Calculated properties

| Crystal | Symmetry | Case | Method | Volume per atom [A^3/atom] | measured |
|---|---|---|---|---|---|
| Cd2ZnF6 | P-3m1 | - | SevenNet-l3i5 (machine-learned potential) | 13 | - |
| zinc-blende GaP | F-43m | +2.4% biaxial strain in the (001) plane | RPBE+D3 | 22 | unstrained GaP (F-43m): volume = 20.24 Å³/atom (diffraction) |